DFT results

compound  space group  method  cell volume per atom [Å³ per atom]  experiment
Na2CeCuF8  P-1  r²SCAN+U  13  -
Au$_{7}$Zn$_{2}$  P$\bar{3}$m1  DFT-r2SCAN  17  -
LaHfP$_{2}$  R$\bar{3}$m  DFT-r2SCAN  22  -
BaIn  Pmma  DFT-r2SCAN  37  -
Li4AgI5  P3m1  r²SCAN+rVV10  33  -
Ca$_{2}$YOsO$_{6}$  P2$_{1}$/c  DFT-r2SCAN  13  -
SrCu3Rh4O12  Im-3  DFT-r2SCAN  10  -
Ir$_{5}$Ga  Cmmm  DFT-r2SCAN  14  -
CuMnNp$_{2}$O$_{8}$  P$\bar{1}$  r²SCAN+U  12  -
ordered Mg$_{0.375}$Zn$_{0.625}$  Cmmm  DFT-r2SCAN  17  -
NaCePd$_{2}$In$_{4}$  Amm2  DFT-r2SCAN  23  -
LaAuSi  I$\bar{4}$m2  DFT-r2SCAN  23  -
Li$_{2}$BaMg(PO$_{4}$)$_{2}$  P$\bar{3}$  DFT-r2SCAN  11  -
Ca3Ga5  Cmcm  DFT-r2SCAN  22  -
ordered Hf$_{2}$Se$_{2.5}$S$_{0.5}$  C2/m  DFT-r2SCAN  22  -
ZrCu2Ge2  I4/mmm  DFT-r2SCAN  15  -
HfNiRhGa  F$\bar{4}$3m  DFT-r2SCAN  15  -
CaMg$_{30}$FeO$_{32}$  P4/mmm  r²SCAN+U  9  -
RhI3  R-3  r²SCAN+rVV10  32  -
Rh$_{2}$Ga  Pnma  DFT-r2SCAN  14  -
Cs2VW3O12  R-3m  r²SCAN+U  15  -
LaTa2O5N  P21  DFT-r2SCAN  13  -
Y$_{3}$Ni$_{2}$  Cmmm  DFT-r2SCAN  23  Y3Ni2 (P41212): volume 23.09 Å³/atom (diffraction)
ordered Hg$_{0.5}$Cd$_{0.5}$Cl$_{2}$  C2/m  r²SCAN+rVV10  25  -